Simulation summary

* Hf3Al2 (P42/mnm), (100) surface, 11.2 Å film: r2SCAN+SOC calculated band-gap energy 0.00 eV
* Zr2SSe3 (Pmn21), sheet, 1 layer: HSEsol calculated band-gap energy 1.18 eV
* F1 Nd1 S1(0 0 1) slab (P4/nmm, tetragonal), film thickness 20.4 Å: PBEsol calculated band-gap energy 0.29 eV; vs measured: bulk F1 Nd1 S1 (tetragonal, PbFCl type, P4/nmm): optical gap = 2.6 eV (diffuse reflectance)
* Au1 Si1 Y1(10-10) slab (P-62m, hexagonal), film thickness 12.0 Å: PBEsol calculated band-gap energy 0.00 eV
* TaNbW2 (Fm-3m): HISS calculated band-gap energy 0.00 eV
* Ir1 Mg1 Ru1 Ta1(1 1 0) slab (F-43m, cubic), film thickness 6.6 Å: PBEsol calculated band-gap energy 0.00 eV
* Hf1 Se1 Te3 Zr1 (Cm, monoclinic), sheet, layer count 2: rVV10 calculated band-gap energy 0.00 eV
* B2 PdCu: PBEsol calculated band-gap energy 0.00 eV; vs measured: band gap = 0 eV (metallic, no gap)
* Cu2ZnSiSSe3 (Cm), (010) surface, 3.8 Å film: r2SCAN+rVV10 calculated band-gap energy 2.10 eV
* B4 C1 O4(1 1 0) slab (I-4, tetragonal), film thickness 16.1 Å: r²SCAN calculated band-gap energy 4.80 eV
* N3 Sc2 Zr1(0 0 1) slab (Immm, orthorhombic), film thickness 14.3 Å: HSE06 calculated band-gap energy 0.00 eV
* Al1 In2 N1 P2(0 1 0) slab (Imm2, orthorhombic), film thickness 5.9 Å: HISS calculated band-gap energy 0.62 eV
* CsTlCu2Cl4 (I222), (010) surface, 11.9 Å film: HSE06 calculated band-gap energy 4.42 eV
* Cu2 Ge1 Se4 Zn1 (Fmm2, orthorhombic): MVS calculated band-gap energy 0.67 eV; vs measured: Cu2 Ge1 Se4 Zn1 (I-4): band gap = 1.38 eV (powder, diffuse reflectance)
* Ga1 O4 Ta1 (Pna2₁, orthorhombic): HSE12 calculated band-gap energy 5.31 eV; vs measured: Ga1 O4 Ta1 (P2/c): band gap = 4.61 eV (powder, diffuse reflectance)
* Co1 Si1 Zr2(0 1 0) slab (Pmc2₁, orthorhombic), film thickness 15.9 Å: optB88-vdW calculated band-gap energy 0.00 eV